BiTe (bismuth monotelluride) (Fm-3m), +1.5% biaxial strain in the (110) plane, other dimensions held by LDA (remark: without LO-TO splitting) => highest Γ-point phonon frequency 99 1/cm [measured: BiTe (P-3m1): highest zone-centre phonon 128 cm⁻¹ (film, Raman at room temperature)]
Ba2Bi2O5 (P21/c) by SCAN (remark: doubtful: it includes the strain energy of another functional's geometry) => heat of formation -2.05 eV/atom
one-dimensional long-period superstructure Cu3Pd (P4/mmm) by r²SCAN => DOS within ~0.4 eV of EF 0.267 states/eV per atom
Ni2NbZr (Pm), -1.2% uniaxial strain along [010] by PET-OMAD-S (machine-learned potential) => strain energy per atom 0.586 meV atom⁻¹, applied uniaxial stress (σ > 0 for tension) -1.095 GPa
Ag (metallic silver) (P6/mmm) by GGA-PBEsol (remark: without LO-TO splitting) => highest Γ-point phonon frequency 178 1/cm
PbCo4Fe2Si (R-3m), -0.5% biaxial strain in the (0001) plane by GGA-PBE => volume 12.7 Å3/atom
InNiZr2Li (Cmmm), +1% biaxial strain in the (001) plane by GGA-PBE => DOS within ~0.2 eV of EF 0.867 states/eV per atom, strain energy per atom 0.839 meV atom⁻¹, avg. in-plane stress (+ = tension) 0.772 GPa
V2SiC (P4/mmm) by r²SCAN => bulk elastic modulus 198 GPa
KEuHfNbO6 (P42/mmc) by SevenNet-0 (machine-learned potential) => heat of formation -2.92 eV/atom
Al2Ru (I4/mmm), at 5 GPa by LDA => volume 13.1 Å3/atom
ordered W0.5Mo0.5Te2 (P-6m2) by LDA => electron band mass 0.51 mₑ
HfZr3O8 (Amm2), +1.5% uniaxial strain along [100], other dimensions held by GGA-PBE (remark: doubtful) => hole conductivity effective mass (directional harmonic mean) 1.480 mₑ
NbHfN2 (P4/mmm) by GGA-PBEsol => DOS within ~0.2 eV of EF 0.416 states/eV per atom, average electron speed at the Fermi level 8.845 10⁵ m/s
Ta2TiSi6 (C222) by LDA => DOS within ~0.2 eV of EF 0.231 states/eV per atom
Ti2HfBaO7 (Imma) by HSE => calculated band gap Eg 4.09 eV
cubic potassium metatantalate, +1.6% biaxial strain in the (111) plane by GGA-PBE (remark: doubtful) => hole conductivity effective mass (directional harmonic mean) 1.494 mₑ
VMnAgF6 (C2) by PBE+U => maximum spin magnetic moment on a single atom 4.680 μ_B
Ba3S2Se (P-6m2) by GLLB-SC => hole conductivity effective mass (directional harmonic mean) 1.075 mₑ
BiScO3 (P4mm), at 12 GPa by MACE-MPA-0 (machine-learned potential) => lowest optical-branch frequency at the BZ center (negative for an imaginary mode) -113.8 1/cm
ordered In0.5Ga0.5P0.25As0.75 (Pm) by GGA-PBEsol => volume 24.6 Å3/atom
Ti2LaKO6 (Fm-3m) by MACE-MPA-0 (machine-learned potential) => volume 12.1 Å3/atom
BiKCl4, sheet, on the lattice of AgBiCl4 by r²SCAN => valence band maximum below the vacuum level 7.82 eV
Al2GaB2N5 (R3m), R3m order with 0% unlike pairs by HSEsol => calculated band gap Eg 3.65 eV
TiSnSe4 (P-3m1) by rev-vdW-DF2 (remark: doubtful) => DOS within ~0.2 eV of EF 0.206 states/eV per atom